crystal; symmetry; case; theory; remark; calculated E_gap [eV]; measured
beta-Ga2Se3; Cc; -; DFT (LDA); -; 0.91; band gap = 1.98 eV (β, 300 K, electrical)
ordered Ba0.5Sr0.5TiO3; Amm2; -; DFT-PBEsol; -; 1.79; Ba0.5Sr0.5TiO3 (alloy, Pm-3m): optical gap = 3.05 eV (film, spin-coated at 5500 rpm on Si, annealed at 850 C, Tauc plot from reflectance)
BaPbLaPO6; F-43m; biaxially strained by +1% in the (001) plane; HSE06@PBE; -; 4.40; -
ordered WTaSe3.5Te0.5; P3m1; -; DFT-PBE; -; 0.00; -
MgHg2SeTe2; P3m1; +0.75% shear strain between [0001] and [11-20]; rSCAN; -; 0.00; -
SiTeO4; Cmmm; external pressure of 10 GPa; HSE06@PBE; -; 0.87; -
LaNbO4; P-4m2; -; PBE0@PBE; -; 4.12; LaNbO4 (monoclinic fergusonite, C2/c): band gap = 4.35 eV (powder, UV-vis diffuse reflectance)
monoclinic BaBiO3; C2/m; +3.38% shear deformation between [100] and [010]; DFT (r2SCAN); doubtful; 0.29; -
ordered Mg0.25Cd0.5Zn0.25O; P3m1; -; DFT (r2SCAN); -; 0.47; -
pyrochlore La2Hf2O7; -; -; DFT-PBEsol; -; 4.34; La2Hf2O7 (Fd-3m): band gap = 5.6 eV (film, photoconductivity)
SnPb2Ge3; I-4m2; -; DFT (r2SCAN); -; 0.00; -
Cu2Ti3TeP6O24; R3; biaxially strained by -3% in the (0001) plane; PBE0+D3(BJ); -; 2.99; -